Computed values

Crystal  Symmetry  Case  Theory  Remark  Result  experimental value
RhMn3Te8  -  neutral Rh-on-Mn antisite in a sheet, 36-atom cell, from the pure elements  r2SCAN  doubtful: it includes the strain energy of another functional's geometry  defect formation energy 0.2 eV  -
Fe4CoPt2Ni  P4mm  -  r2SCAN  -  energy of formation -0.2 eV per atom  -
Pd2Si  P-62m  -  r2SCAN  -  volume 14 Å³ per atom  volume 13.94 Å³/atom (diffraction)
monoclinic LiMnF4  P21/c  (001) face, t_film = 13.1 Å  HSE06  -  mean distance to the nearest neighbour 1.854 Å; distance between the film's outermost nuclei 11.94 Å; shortest distance between two atoms 1.798 Å  -